Computed values

Formula & Space group & System & experiment & Theory & Remark & Result \\
\hline
monoclinic AgAu$_{2}$TeSe$_{3}$I & Cm, #8 & +3% uniaxial strain along [001] & - & r2SCAN+SOC & - & energy difference ΔE with respect to the unstrained lattice 0.547 meV atom⁻¹; uniaxial normal stress (compression negative) 0.213 GPa \\
trigonal SrGa$_{2}$Ge$_{2}$ & P$\bar{3}$m1, #164 & - & - & DFT-r2SCAN & - & formation enthalpy -0.39 eV/atom \\
monoclinic Hf$_{2}$TiNbN$_{4}$ & P2/m, #10 & - & - & DFT-PBEsol & without LO-TO splitting & highest phonon wavenumber at q = 0 (without LO–TO splitting) 576 cm-1 \\
monoclinic Ag$_{2}$CdGeSe$_{3}$Te & Cm, #8 & +1.6% biaxial strain in the (010) plane & - & PET-OMat-S (machine-learned potential) & without LO-TO splitting & highest phonon wavenumber at q = 0 (without LO–TO splitting) 237 cm-1 \\
rhombohedral Cs$_{3}$Li$_{3}$Bi$_{2}$ & R$\bar{3}$m, #166 & - & - & DFT-HSE06 & without LO-TO splitting & highest phonon wavenumber at q = 0 (without LO–TO splitting) 419 cm-1 \\
Mg4TiSiO8 & F-43m & - & - & rigid-ion Morse (force field) & - & mean atomic volume 10.3 Å³ per atom \\
monoclinic Cu$_{2}$ZnGeTe$_{3}$S & Cm, #8 & +1.2% uniaxial strain along [010] & - & sX-LDA & - & calculated E$_{g}$ 0.34 eV \\
orthorhombic TiMoSi & Fmmm, #69 & - & - & DFT-HSE06 & - & calculated E$_{g}$ 0.00 eV \\
hexagonal Ni$_{2}$C & P$\bar{6}$2m, #189 & - & - & DFT-r2SCAN & - & mean atomic volume 8.5 Å³ per atom \\
MoN2 & P63/mmc & - & - & DFT-PBEsol & - & calculated E$_{g}$ 1.08 eV \\
trigonal HfZrNbTe$_{6}$ & P3m1, #156 & - & - & vdW-DF3-opt2 & - & near-Fermi-level density of states (DOS, window half-width ≈ 0.2 eV) 0.485 states/eV per atom \\
rhombohedral CdAl$_{4}$P$_{4}$S & R3m, #160 & - & - & DFT-PBEsol & - & incompressibility 82 GPa \\
In2AlGaB2N6 & P1 & at 4.5 GPa & - & DFT-PBEsol & - & calculated minimum direct band gap 2.074 eV \\
tetragonal cadmium(II) selenide & P4$_{2}$/mnm, #136 & - & CdSe (P63mc): thermal conductivity 9 W/(m K) (300 K, approximate); CdSe (hexagonal, P63mc): thermal conductivity 6.9 W/(m K) (single crystal, along c); CdSe (hexagonal, point group 6mm, P63mc): thermal conductivity 6.2 W/(m K) (single crystal, in the basal plane, 293 K) & DFT-PBEsol & - & frequency of the lowest Γ-point optical mode (negative values denote imaginary frequencies) 12.64 cm-1; average κ$_{L}$ at 300 K 2.614 W m⁻¹ K⁻¹; lattice thermal conductivity perpendicular to the c axis at 300 K 2.353 W m⁻¹ K⁻¹; lattice thermal conductivity parallel to c (300 K) 3.138 W m⁻¹ K⁻¹; direction-averaged lattice contribution to the thermal conductivity at 300 K with every element isotopically pure 2.643 W m⁻¹ K⁻¹ \\
orthorhombic barium metavanadate & C222, #21 & - & formation enthalpy -2280 kJ/mol, or -2.63 eV/atom (298 K, thermochemical tables) & MS2 & doubtful: it includes the strain energy of another functional's geometry & formation enthalpy -2.70 eV/atom \\
orthorhombic Sr$_{2}$OBr$_{2}$ & Ibam, #72 & - & - & DFT-r2SCAN & - & conduction-band effective mass 0.35 m_e \\
Ca6GeO8 & Fm-3m & - & - & SevenNet-0+D3(BJ) (machine-learned potential) & - & Voigt–Reuss–Hill shear modulus 63.36 GPa; isotropic Young's modulus in the Voigt–Reuss–Hill (VRH) scheme 158.6 GPa; elastic stiffness coefficient c$_{11}$ 196.4 GPa; elastic stiffness coefficient c$_{12}$ 61.32 GPa; elastic stiffness coefficient c$_{44}$ 60.70 GPa; Voigt-Reuss-Hill Poisson ratio ν$_{VRH}$ 0.252 \\
orthorhombic Ca$_{2}$SnTe$_{3}$ & Immm, #71 & - & - & N12-SX & - & calculated E$_{g}$ 1.55 eV \\
monoclinic Mg$_{2}$Zn$_{3}$O$_{5}$ & Cm, #8 & - & - & DFT (LDA) & doubtful: it includes the strain energy of another functional's geometry & formation enthalpy -2.22 eV/atom \\
BaCu2 & P6/mmm & - & - & MS-B86bl & - & near-Fermi-level density of states (DOS, window half-width ≈ 0.2 eV) 0.421 states/eV per atom; average Fermi velocity 5.564 10⁵ m/s \\
tetragonal CaYNi$_{2}$ & P4/mmm, #123 & - & - & PET-OMat-S (machine-learned potential) & - & Voigt–Reuss–Hill shear modulus 26.85 GPa; isotropic Young's modulus in the Voigt–Reuss–Hill (VRH) scheme 69.89 GPa; elastic stiffness coefficient c$_{11}$ 100.0 GPa; elastic stiffness coefficient c$_{12}$ 37.17 GPa; elastic stiffness coefficient c$_{13}$ 37.17 GPa; elastic stiffness coefficient c$_{33}$ 105.7 GPa \\
LaY2Ga & Pmm2 & - & - & DFT-PBEsol & - & incompressibility 40 GPa \\
Nb2Pd & C2/m & - & - & r2SCAN+SOC & - & near-Fermi-level density of states (DOS, window half-width ≈ 0.4 eV) 0.733 states/eV per atom \\
tetragonal Cu$_{2}$NiCo & P4/mmm, #123 & - & - & PBEsol+DMFT & - & largest persistent d-electron local moment in the paramagnet 1.495 μB; largest unscreened (instantaneous) d-shell local moment 1.783 μB; effective mass enhancement 5.601 \\
Mg2C3 & C2/m & +3% biaxial strain in the (100) plane & - & DFT (LDA) & - & energy difference ΔE with respect to the unstrained lattice 8.109 meV atom⁻¹; mean biaxial stress (tension positive) 3.962 GPa \\
Mg2HgZn2S5 & R3m & - & - & DFT-PBEsol & - & elastic stiffness coefficient c$_{13}$ 44.81 GPa; elastic stiffness coefficient c$_{33}$ 113.4 GPa; elastic stiffness coefficient c$_{44}$ 16.85 GPa; Voigt-Reuss-Hill Poisson ratio ν$_{VRH}$ 0.354; longitudinal sound speed in the polycrystalline material 4.728 km/s; shear sound speed (polycrystalline) 2.250 km/s \\
cubic MgCdIn$_{4}$O$_{8}$ & F$\bar{4}$3m, #216 & - & - & DFT (LDA) & - & conduction-band effective mass 0.19 m_e \\
monoclinic InCu$_{2}$Bi & Pm, #6 & at 8 GPa & - & DFT-PBEsol & - & near-Fermi-level density of states (DOS, window half-width ≈ 0.2 eV) 0.333 states/eV per atom; average Fermi velocity 10.41 10⁵ m/s \\
monoclinic RbClF$_{2}$ & C2/m, #12 & on the lattice of CsClF2 & - & DFT-r2SCAN & - & calculated minimum direct band gap 4.101 eV \\
trigonal TiSTe & P$\bar{3}$m1, #164 & - & - & TM & - & near-Fermi-level density of states (DOS, window half-width ≈ 0.2 eV) 0.467 states/eV per atom \\
tetragonal Mg$_{2}$YPt$_{2}$ & I4/mmm, #139 & - & - & DFT-HSE06 & - & mean atomic volume 19.9 Å³ per atom \\
HfTeHBr & Cm & - & - & r2SCAN+D3(BJ) & - & max. Γ phonon freq. (computed cell) 1111 cm-1 \\